{"formula": "Ag1 As1 S2", "sg": "No. 9", "xc": "r2SCAN+rVV10", "shear modulus [GPa]": 12, "Young's modulus [GPa]": 33}
{"formula": "Hg1 In2 Te4", "sg": "No. 146", "xc": "DFT-r2SCAN", "shear modulus [GPa]": 11, "Young's modulus [GPa]": 28}
{"formula": "Cu37 Ga9 Si6", "sg": "No. 160", "xc": "DFT-r2SCAN", "shear modulus [GPa]": 63, "Young's modulus [GPa]": 165}
{"formula": "V2O5", "sg": "P4/n", "xc": "r2SCAN+U+rVV10", "shear modulus [GPa]": 38, "Young's modulus [GPa]": 86}
{"formula": "Al2 As2 Fe2 O9", "sg": "No. 55", "xc": "r2SCAN+U", "shear modulus [GPa]": 57, "Young's modulus [GPa]": 143}
{"formula": "Hf1 Se4 Sn1", "sg": "No. 91", "xc": "DFT-r2SCAN", "shear modulus [GPa]": 23, "Young's modulus [GPa]": 58}
{"formula": "CoRh3O6", "sg": "R3", "xc": "DFT-r2SCAN", "shear modulus [GPa]": 123, "Young's modulus [GPa]": 318}
{"formula": "In3O2", "sg": "R-3m", "xc": "DFT-r2SCAN", "shear modulus [GPa]": 24.6, "Young's modulus [GPa]": 65.1}
{"formula": "Mg2GeO4", "sg": "Fd-3m", "xc": "DFT-r2SCAN", "shear modulus [GPa]": 109, "Young's modulus [GPa]": 272, "expt.": "shear modulus 110 GPa (spinel, single crystal, 298 K)"}
{"formula": "ErCoGa", "sg": "Pnma", "xc": "DFT-r2SCAN", "shear modulus [GPa]": 48, "Young's modulus [GPa]": 122}
{"formula": "N3 Ti1", "sg": "No. 129", "xc": "DFT-r2SCAN", "shear modulus [GPa]": 36, "Young's modulus [GPa]": 86}
{"formula": "As2 Ge1", "sg": "No. 62", "xc": "r2SCAN+rVV10", "shear modulus [GPa]": 16, "Young's modulus [GPa]": 40}
{"formula": "Cd1 In16 Mn7 O32", "sg": "No. 5", "xc": "r2SCAN+U", "shear modulus [GPa]": 48, "Young's modulus [GPa]": 131}
{"formula": "Mg3 Sb2", "sg": "No. 10", "xc": "DFT-r2SCAN", "shear modulus [GPa]": 13, "Young's modulus [GPa]": 36, "expt.": "Mg3 Sb2 (P-3m1): shear modulus 15.7 GPa (resonant ultrasound spectroscopy), Young's modulus 41 GPa (approximate value)"}
{"formula": "Pb2 Pd3 Sb1", "sg": "No. 194", "xc": "DFT-PBEsol", "shear modulus [GPa]": 25, "Young's modulus [GPa]": 69}
{"formula": "LiTaWO6", "sg": "R3", "xc": "DFT-r2SCAN", "shear modulus [GPa]": 63, "Young's modulus [GPa]": 157}
{"formula": "β-Ga2O3", "xc": "DFT-r2SCAN", "shear modulus [GPa]": 80, "Young's modulus [GPa]": 208, "expt.": "shear modulus 88 GPa (β, 298 K, Voigt average of measured single-crystal stiffnesses), Young's modulus 261 GPa (β, single crystal, thin suspended crystal, nanomechanical resonator)"}
{"formula": "Cd1 Mg2 Te3", "sg": "No. 131", "xc": "DFT-r2SCAN", "shear modulus [GPa]": 7, "Young's modulus [GPa]": 21}
{"formula": "Ga1 Li1 Pd1", "sg": "No. 164", "xc": "DFT-r2SCAN", "shear modulus [GPa]": 36, "Young's modulus [GPa]": 96}
{"formula": "Mo1 N4 Ta3 W2", "sg": "No. 38", "xc": "DFT-r2SCAN", "shear modulus [GPa]": 185, "Young's modulus [GPa]": 470}
{"formula": "In4 Mg1 P4 Te1", "sg": "No. 44", "xc": "r2SCAN+rVV10", "shear modulus [GPa]": 27, "Young's modulus [GPa]": 72}
{"formula": "RbSrSb", "sg": "P4/nmm", "xc": "DFT-r2SCAN", "shear modulus [GPa]": 7, "Young's modulus [GPa]": 19}
{"formula": "Ra6BaIr2Te2", "sg": "P-3m1", "xc": "r2SCAN+rVV10", "shear modulus [GPa]": 7, "Young's modulus [GPa]": 19}
{"formula": "As2 O6 Pb1", "sg": "No. 162", "xc": "DFT-r2SCAN", "shear modulus [GPa]": 62, "Young's modulus [GPa]": 160}